Compound, Symmetry, Theory, Static relative permittivity, measured
CaTa4O11, P6322, r²SCAN, 37.7, "static permittivity = 52.3 (along c, LCR meter)"